r²SCAN+rVV10 predicts that monoclinic Ag2CdSnSeS3 in Cm, #8 has a gap slope with pressure of 26.1 meV/GPa, a theoretical gap slope with log volume of -1.49 eV, a theoretical least direct gap slope with log volume of -1.49 eV and a hydrostatic bulk modulus of 57.1 GPa.
r²SCAN+rVV10 predicts that monoclinic C5H5BBrF4N in C2/c, #15 has a volume of 12 Å³/atom. In the lab, it shows a volume of 12.44 Å³/atom (273 K, diffraction).
r²SCAN predicts that trigonal Cs3Ta5O14 in P31m, #157 has a field gradient Vzz (Cs) of 7.88 ×10²¹ V/m², a field gradient's asymmetry (Cs) of 0.70, a quadrupole coupling size (Cs) of 0.654 MHz and a highest NQR line (Cs) of 0.133 MHz.
r²SCAN predicts that hexagonal Ca5V3O12F in P63/m, #176 has a volume of 14 Å³/atom. Experiment gives Ca5V3O12F (P-1) a volume of 13.58 Å³/atom (diffraction).